Formula; Symmetry; Case; Method; Remark; Result; measured
K2O6BrCl; R3m; +3.6% uniaxial strain along [1-100], other dimensions held; DFT (PBEsol); -; "average nearest-neighbor distance 1.840 angstrom; minimum first-shell distance around Cl 1.506 angstrom; maximum distance from Cl to its first-shell neighbors 1.508 angstrom"; -
monoclinic AlGa3N4; Cm, #8; -; PET-OMAD-S (machine-learned potential); -; E_form -0.8 eV per atom; -
tetragonal CsNa2CuSe2; P4mm, #99; -; DFT-LDA; -; me* 0.11 m_0; -
trigonal In4Ga4S3Se5; P3m1, #156; -; PBE+D3; doubtful: it includes the strain energy of another functional's geometry; E_form -0.6 eV per atom; -
GdCo5; P6/mmm; -; MACE-MPA-0 (machine-learned potential); -; V/N 14 Å³ per atom; volume = 14.12 Å³/atom (diffraction)
trigonal SiC; P3m1, #156; +2.4% biaxial strain parallel to (10-10); GW (G0W0 from PBEsol); -; theoretical lowest direct bandgap 3.704 eV; unstrained SiC (3C, F-43m): smallest direct gap = 6.0 eV (298 K)
trigonal GaAlSb2; P3m1, #156; (11-20) plane strained biaxially by -4.5%, remaining dimensions unchanged; PET-OMat-S (machine-learned potential); without LO-TO splitting; ω_max(Γ) 344 cm-1; -
monoclinic Ag3PO4; C2/c, #15; +2% biaxial strain parallel to (010); HSE06@PBE; -; theoretical E_gap 1.6 eV; -